Calculated properties

| Crystal | Symmetry | Case | experiment | Method | Remark | Result |
|---|---|---|---|---|---|---|
| calcium carbodiimide | R-3m, No. 166 | - | formation enthalpy -351.4 kJ/mol | r2SCAN meta-GGA | - | formation energy -1.08 eV atom⁻¹ |
| Sn3S2Se4 | P-3m1, No. 164 | - | - | rVV10 | - | formation energy -0.36 eV atom⁻¹ |
| MgYPt4 | F-43m, No. 216 | on the lattice of MgYNi4 | - | r2SCAN meta-GGA | - | DOS near E_F (about ±0.2 eV) 0.343 states/eV per atom |
| Ti2AlC | R-3m, No. 166 | - | - | DFT (PBEsol) | - | average volume per atom 13.7 Å³/atom |
| zinc carbodiimide | R-3m, No. 166 | - | ZnCN2 (I-42d): band gap 4.32 eV (indirect gap) | HSE06 hybrid DFT | - | calculated bandgap 3.41 eV |
| trihafnium tetranitride | C2/m, No. 12 | - | Hf3N4 (cubic Th3P4 type, I-43d): band gap 1.8 eV (nearly direct; spectroscopy combined with theory, soft X-ray spectroscopy) | HSE12s | - | calculated smallest valence-to-conduction band gap at the same k-point 2.008 eV |
| ScZrRuRh | F-43m | - | - | DFT-LDA | - | average volume per atom 16.1 Å³/atom |
| Ti2S3Te | P3m1 | - | - | rVV10 | - | formation energy -1.25 eV atom⁻¹ |
| LiPbNO | R3m, No. 160 | - | - | DFT (PBEsol) | - | wavenumber of the lowest-lying optical phonon at the Brillouin zone centre (negative if imaginary) 91.96 cm^-1 |
| gallium(II) oxide | Immm, No. 71 | +4.5% biaxial strain in the (001) plane, other dimensions held | - | r2SCAN meta-GGA | - | calculated smallest valence-to-conduction band gap at the same k-point 1.543 eV |
| SrPtGaSn2 | Fmm2 | - | - | DFT (PBEsol) | - | average volume per atom 23.7 Å³/atom |
| Sr4Sb2O | I4mm | +1.2% biaxial strain in the (001) plane | - | r2SCAN meta-GGA | - | calculated bandgap 1.36 eV |
| MnHgS2 | Pmc21 | - | - | HSE03 | not the ground state | average volume per atom 24.3 Å³/atom |
| Ti2AgCuGa2 | P-6m2, No. 187 | at 12 GPa | - | HSE06 hybrid DFT | - | average volume per atom 14.3 Å³/atom |
| Al3Y2GaN6 | P-6m2, No. 187 | - | - | SCAN | doubtful: it includes the strain energy of another functional's geometry | formation energy -1.13 eV atom⁻¹ |
| Ta4CP2N | P-3m1 | - | - | r2SCAN meta-GGA | - | DOS near E_F (about ±0.2 eV) 0.422 states/eV per atom |
| h-zirconium ruthenium phosphide | P-62m, No. 189 | - | a = 6.459, c = 3.778 Å (powder X-ray diffraction) | r2SCAN meta-GGA | - | unit cell dimension a 6.441 Å; cell parameter along the c axis 3.813 Å; mass per unit volume 8.118 g/cm³; mean nearest-neighbour distance 2.545 Å |
| Ag2La2ON3 | Pm, No. 6 | - | - | HSE06 hybrid DFT | without LO-TO splitting | maximum zone-center phonon frequency (no LO-TO splitting) 547 cm^-1 |
| B2NP | I-42d | -2% uniaxial strain along [100] | - | M06-SX | - | calculated smallest valence-to-conduction band gap at the same k-point 3.371 eV |
| BaSrAlNbO6 | F-43m, No. 216 | - | - | vdW-DF3-opt1 | - | bulk elastic modulus 177 GPa |
| Hg2Mg4S3Se3 | P3m1, No. 156 | - | - | SOGGA | - | C13 38.80 GPa; C33 79.95 GPa; C44 13.02 GPa; isotropic Poisson ratio (VRH) 0.373; longitudinal sound velocity v_l (polycrystalline) 4.023 km/s; speed of sound (shear waves, polycrystal) 1.811 km/s |
| ThOHI | R-3m, No. 166 | - | - | r2SCAN+D4 | - | average electron effective mass 1.98 m_e |
| Ag2CdGeTe2Se2 | C2 | - | - | r2SCAN meta-GGA | - | average volume per atom 29.2 Å³/atom |
| NaSe | P-62m | - | - | DFT-LDA | doubtful | DOS near E_F (about ±0.4 eV) 0.408 states/eV per atom |